| crystal | space group | case | method | result | experimental value |
|---|---|---|---|---|---|
| TaTiVC3 | I4mm, no. 107 | -0.8% (001) biaxial strain | GGA-PBEsol | cell length a 3.024 Å; c-axis length 12.90 Å; density ρ 8.889 g cm⁻³; average nearest-neighbor distance ⟨dNN⟩ 2.086 Å; min. Ti–1NN distance 2.076 Å; largest Ti–ligand distance in the first coordination shell 2.223 Å | - |
| hexagonal close-packed Lu | - | - | PET-MAD-S 1.6 (machine-learned potential) | volume per atom 28.1 A^3/atom | volume 29.69 Å³/atom (diffraction) |